First-principles data

r2SCAN predicts that InGaAl4P6 (space group P3m1) has a hole effective mass mh* harmonically averaged over directions of 0.403 mₑ. r2SCAN+D3(BJ) predicts that Hf3S2Se2Te2 (space group No. 156) (-2.25% biaxial strain in the (0001) plane) has an average volume per atom of 25.1 Å³/atom. r2SCAN predicts that Ni4CaO8 (space group No. 166) (-1.5% uniaxial strain along [0001]) has a mean transverse normal strain of 0.189 %. r2SCAN predicts that Ti2GaP (space group Cmcm) has an average DOS within approximately ±0.2 eV of the Fermi level of 0.523 states/eV per atom. AFQMC predicts that cubic ZnKF3 has a K0 of 81 GPa. Experiment gives ZnKF3 (Pm-3m) a bulk modulus of 80 GPa (adiabatic). r2SCAN gives CdRb4P2 (space group No. 166) (remark: without LO-TO splitting) a highest Γ-point phonon frequency of 341 cm^-1. HSE06 predicts that SrLa2PbO6 (space group R-3) (on the lattice of SrLa2SnO6) has a theoretical Eg of 4.39 eV. PBEsol predicts that Ga3Mg6Si2Ge (space group No. 5) has an average volume per atom of 19.2 Å³/atom. PBEsol predicts that GaIn4P5 (space group No. 82) has a softest optical mode frequency at q = 0 (negative if unstable) of 76.02 cm^-1. r2SCAN predicts that rhombohedral BiBaO3 (-1.6% uniaxial strain along [0001]) has a mean transverse normal strain of 0.447 %. Stillinger-Weber (force field) predicts that Cd5S3Te2 (space group I-4m2) (-2.25% uniaxial strain along [001]) has a strain energy Es of 2.718 meV per atom and a uniaxial normal stress (compression negative) of -1.358 GPa. HSE06 gives Sc4Ba3O9 (space group No. 148) (+1.5% biaxial strain in the (11-20) plane) a theoretical lowest direct bandgap of 5.181 eV.